Calculated properties

O3-TiNaO2 | r2SCAN meta-GGA | calculated band gap 0.00 eV
BiLaRa2O6 in C2/m, monoclinic | HSE06 hybrid DFT | calculated band gap 3.52 eV
ThC8 in Pmmm, orthorhombic | r2SCAN+rVV10 | calculated band gap 0.00 eV
AlCs3O3 in C2/m, monoclinic | HSE06 hybrid DFT | calculated band gap 4.19 eV
zincblende MgTe | r2SCAN+rVV10 | calculated band gap 3.10 eV [lab value: band gap 3.6 eV]
IrBiSe in P213, cubic | DD-r2SCANH with spin-orbit coupling | calculated band gap 0.84 eV
LuOI in P4/nmm | DD-r2SCANH with spin-orbit coupling | calculated band gap 5.02 eV
ZrAg2Cs2Te4 in C222, orthorhombic | HSE06 hybrid DFT | calculated band gap 2.11 eV
TaAgF6 in P42/mcm, tetragonal | HSE06 hybrid DFT | calculated band gap 5.53 eV
Lu3O4Cl in P4/mmm, tetragonal | HSE06 hybrid DFT | calculated band gap 2.29 eV
NiMnB2O6 in R-3, rhombohedral | HSE06 hybrid DFT | calculated band gap 3.23 eV
MnCaRb2F6 in Fm-3m, cubic | HSE06 hybrid DFT | calculated band gap 5.21 eV
ordered Ba0.5Sr0.5F2 in Pmn21, orthorhombic | r2SCAN meta-GGA | calculated band gap 7.85 eV
calcite-type TiBO3 in R-3c, rhombohedral | HSE06 hybrid DFT | calculated band gap 2.50 eV
MnI2·2H2O in Immm, orthorhombic | r2SCAN+rVV10 | calculated band gap 3.16 eV
GaTaO4 in Pbcn | HSEsol | calculated band gap 4.66 eV [lab value: GaTaO4 (P2/c): band gap 4.61 eV (powder, diffuse reflectance)]
Cd3KCs2P3 in P4/nmm, tetragonal | r2SCAN meta-GGA | calculated band gap 0.66 eV
Hf2PuO6 in P21/c, monoclinic | r2SCAN meta-GGA | calculated band gap 1.05 eV
AuYTe2 in P-421m, tetragonal | HSE06 hybrid DFT | calculated band gap 0.85 eV
Lu2LiNaO4 in R-3m, rhombohedral | HSE06 hybrid DFT | calculated band gap 5.86 eV
FeMnVGe in F-43m, cubic | r2SCAN meta-GGA | calculated band gap 0.00 eV
Li2Se in Pnma, orthorhombic | HSE06 hybrid DFT | calculated band gap 4.14 eV
KB2H7 in P212121, orthorhombic | an optimally tuned hybrid | calculated band gap 10.71 eV
CaLiH3 in R-3c, rhombohedral | GW (G0W0 from r2SCAN) | calculated band gap 4.58 eV
MnZn2O4 in Imma, orthorhombic | GGA-PBE | calculated band gap 0.66 eV
cubic double perovskite TaYbBa2O6 | GGA-PBE | calculated band gap 0.00 eV
V2EuRbO7 in R3, rhombohedral | r2SCAN meta-GGA | calculated band gap 0.63 eV
Ca3SbCl9 in Pm-3m | DD-RSH-CAM with spin-orbit coupling | calculated band gap 3.98 eV
Mo3V in R-3m, rhombohedral, NSP calculation | r2SCAN meta-GGA | calculated band gap 0.00 eV
Pd2Tl5F13 in Cmmm, orthorhombic | HSE06 hybrid DFT | calculated band gap 2.27 eV
YTl3F6 in P21/c, monoclinic | HSE06 hybrid DFT | calculated band gap 5.06 eV
In2Cd4Li7P7 in Cm, monoclinic | r2SCAN meta-GGA | calculated band gap 0.93 eV